Computed values

PBEsol run on Zn3SeTe2 [#156] finished: m_e* = 0.09 m_0
PBE run on LaOBiS2, two-dimensional crystal finished: EA = 4.34 eV
r2SCAN run on antiperovskite PbCa3O [#221] finished: bulk elastic modulus = 58 GPa
LDA (VWN) run on C15 YIr2 [Fd-3m], -1% biaxial strain in the (001) plane finished: average DOS within approximately ±0.2 eV of the Fermi level = 0.594 states/eV per atom
WC run on ordered CdSe0.8Te0.2 [#119] (remark: doubtful: it includes the strain energy of another functional's geometry) finished: E_form = -0.49 eV/atom
PBE run on Cu2RbKO3 [#166] finished: volume = 25.4 Å³ per atom
LDA run on Ga6Fe6Y [#71] finished: crystal density = 8.228 g/cm^3, average nearest-neighbor distance = 2.489 Å, lattice parameter a = 4.904 Å, b lattice parameter = 8.217 Å, c lattice constant = 8.437 Å, mean distance d_avg of the 20 nearest atoms from the Y site = 3.054 Å
SevenNet-l3i5 (machine-learned potential) run on CdSe2O5 [#15] finished: volume = 16.6 Å³ per atom; vs experiment: volume = 14.89 Å³/atom (298 K, diffraction)
PET-MAD-S 1.6 (machine-learned potential) run on In2WO6 [P42/mnm], +1% biaxial strain in the (001) plane finished: volume = 12.5 Å³ per atom
PBE run on alpha-Pd3Nb, ε_biax = +0.8% in the (100) plane finished: volume = 15.7 Å³ per atom; vs experiment: unstrained Pd3Nb (I4/mmm): volume = 15.01 Å³/atom (diffraction)
PBE+D3(BJ) run on beta-PdBi2 finished: volume = 24.0 Å³ per atom; vs experiment: volume = 24.46 Å³/atom (diffraction)
optB88-vdW run on ZnGaScO4 [#160], lattice fixed to that of InGaZnO4 finished: theoretical direct band gap = 2.190 eV
LDA run on TiPd6Ge3Si3 [P3m1] (remark: not the ground state) finished: average DOS within approximately ±0.4 eV of the Fermi level = 0.552 states/eV per atom, spin polarization ratio near the Fermi energy = 8.03 %, maximum local spin moment = 0.666 Bohr magnetons
PBE run on Mo2F5 [#15] (remark: not the ground state) finished: volume = 16.3 Å³ per atom
PBE run on ordered W0.75Mo0.25O3 [#148] finished: E_form = -2.08 eV/atom
PBEsol run on Ti2Ni2N3F3 [#146] (remark: doubtful: it includes the strain energy of another functional's geometry) finished: E_form = -1.36 eV/atom
mBJ run on sidorenkite (MnNa3CPO7), -0.8% uniaxial deformation along [010] finished: net spin moment = 0.38 μ_B/atom
PET-MAD-S 1.6 (machine-learned potential) run on wurtzite BeS finished: volume = 14.5 Å³ per atom
LDA run on SnMg5O6 [#8] finished: m_e* = 0.58 m_0
PET-MAD-S 1.6 (machine-learned potential) run on zinc-blende GaAs finished: volume = 22.8 Å³ per atom; vs experiment: volume = 22.59 Å³/atom (diffraction)
PBE run on ordered Mg0.5Zn0.5O [#8], +4.5% uniaxial deformation along [001] finished: longest center-to-vertex distance in the Zn coordination polyhedron = 2.038 Å, strain averaged over the two transverse directions = -1.474 %
PBE run on Sn2HfSSe5, two-dimensional crystal, uniaxial Δa/a_0 = +1%, with a the shortest lattice vector finished: ΔE vs. the undeformed cell = 0.762 meV per atom, in-plane uniaxial stress (+ tensile, − compressive) = 0.592 N/m
r2SCAN run on V2K2O3F2 [#12] finished: net spin moment = 0.00 μ_B/atom
LDA run on ordered SnS0.5Te0.25Se0.25 [#6], +2.4% biaxial strain parallel to (001), zero out-of-plane strain finished: hole effective mass m_h* harmonically averaged over directions = 1.492 m_0